When orthorhombic Cl1 Cs1 O3 (Pnma, no. 62) (biaxial ε<sub>∥</sub> = +2.4%, (001) plane) is calculated with PET-OMat-S (machine-learned potential), the energy relative to the unstrained cell is 1.153 meV/atom and the mean in-plane stress, positive in tension is 0.292 GPa. We ran r²SCAN on cubic Ca1 La1 Ni2 O6 (Fm-3m, no. 225) (remark: doubtful: it includes the strain energy of another functional's geometry) and found that its energy of formation is -2.16 eV/atom. We ran SevenNet-0 (machine-learned potential) on trigonal Al2 La1 O6 Ti1 (P-3m1, no. 164) and found that its shear modulus (Hill average) is 60.92 GPa, its Young's modulus (Hill average) is 162.0 GPa, its elastic constant C11 is 190.2 GPa, its elastic constant C12 is 105.0 GPa, its elastic constant C13 is 160.1 GPa and its elastic constant C33 is 303.4 GPa. We ran PBEsol on rhombohedral Co9 Ta2 W1 (R3m, no. 160) (+1.5% strain along the [11-20] axis, no transverse cell relaxation) and found that its mean distance to the nearest neighbour is 2.458 Å, its shortest distance from W to its first shell of neighbours is 2.507 Å and its longest distance from W to its first shell of neighbours is 2.575 Å. In experiments on TaC (Fm-3m), the plasma energy is 7.9 eV (fit to optical phase data). When rock salt TaC (Fm-3m, no. 225) is calculated with LDA, the density of states within about 0.2 eV of the Fermi level is 0.317 states/eV per atom, the mean Fermi velocity is 9.516 10⁵ m/s, the Drude plasma energy (mean over directions) is 8.245 eV and the resistivity times mean free path, ρλ (mean over directions) is 6.964 10⁻¹⁶ Ω m². We ran PBEsol on ScGa2AlN4 (P-42m) and found that its energy of formation is -1.05 eV/atom. We ran LDA on NbTiMoN3 (Amm2) (-1.6% biaxial strain in the (001) plane) and found that its volume is 9.6 Å³/atom. We ran PBE+D3(BJ) on ScSbSe2Te (R3m) and found that its calculated smallest direct gap is 1.172 eV.